First-principles data

Formula; Symmetry; Case; Functional; Remark; Result; experimental value
GaAlSb2; P3m1; -; SevenNet-0 (machine-learned potential); -; cell volume per atom 30 Å3/atom; -
Co₃Pt₃PdZn; P4mm; -; DFT-PBE; -; "DOS within ~0.2 eV of EF 0.970 states/eV per atom; spin polarization near the Fermi level -63.26 %; maximum site-projected spin moment 1.932 μB"; -
Ti3Co3Ge2Si; P-6; -1.5% biaxial strain in the (10-10) plane; DFT-PBEsol; -; "DOS within ~0.2 eV of EF 0.796 states/eV per atom; E_strain 6.992 meV atom⁻¹; average in-plane stress (tensile positive) -5.191 GPa"; -
AgTaO₃; R-3c; -; DFT-PBE; -; cell volume per atom 12 Å3/atom; AgTaO3 (R3c): volume 12.10 Å³/atom (diffraction)
CdSb; P4/mmm; -; DFT-PBEsol; -; cell volume per atom 27 Å3/atom; CdSb (Pbca): volume 28.46 Å³/atom (diffraction)
Cd4MgS3Te2; I4mm; -; MACE-MPA-0 (machine-learned potential); without LO-TO splitting; highest-frequency Γ mode without LO–TO splitting 294 1/cm; -
InGa₃Se₂S₂; P3m1; -; optB88-vdW; -; calculated minimum direct energy gap 0.755 eV; -
K₂Si₄O₉; P-1; -1.6% uniaxial deformation along [100]; MACE-MPA-0 (machine-learned potential); -; "E_strain 0.770 meV atom⁻¹; applied uniaxial stress (σ > 0 for tension) -0.944 GPa"; -
Ti3NiSi8; Cmmm; -; PET-OMat-S (machine-learned potential); -; cell volume per atom 16 Å3/atom; -
Y₃NiO₆; Cmc2₁; -; PBE+U; -; maximum site-projected spin moment 2.040 μB; -
Ti₂S₃Te; P3m1; biaxial ε∥ = +1%, (0001) plane; PBE+D3(BJ); -; "DOS within ~0.2 eV of EF 0.629 states/eV per atom; E_strain 1.548 meV atom⁻¹; average in-plane stress (tensile positive) 1.408 GPa"; -
HgP₄; P2₁/c; -; DFT-PBEsol; -; "directionally averaged hole effective mass (harmonic mean) 0.243 m_e; VRH shear modulus G 20.83 GPa; VRH Young's modulus 54.49 GPa; Poisson's ratio νH in the Hill approximation 0.308; vL (polycrystal) 3.810 km/s"; -
In₃GaSe₄; P3m1; -2.4% uniaxial deformation along [1-100]; PET-OMat-S+D3(BJ) (machine-learned potential); -; cell volume per atom 28 Å3/atom; -
Ge₂TaSbTe₅; P3m1; -; rev-vdW-DF2; -; "density 7.025 g/cm^3; avg. NN distance rNN 2.834 Å; lattice constant a 3.912 Å; lattice parameter c 19.37 Å; Ta-site bond length averaged over the 6 nearest neighbours 2.840 Å"; -
LiTaO₃; R-3c; -; DFT-PBE; doubtful: it includes the strain energy of another functional's geometry; heat of formation -2.8 eV atom⁻¹; LiTaO3 (rhombohedral, R3c): formation enthalpy -1416 kJ/mol (powder, 298 K, oxide melt solution calorimetry with thermochemical cycle)
B3Sb2As; Imm2; +1.5% biaxial strain in the (001) plane; DFT-PBEsol; -; "lattice constant a 3.645 Å; lattice parameter b 10.94 Å; lattice parameter c 5.041 Å; density 5.795 g/cm^3; avg. NN distance rNN 2.151 Å; minimum first-shell distance around B 2.081 Å"; -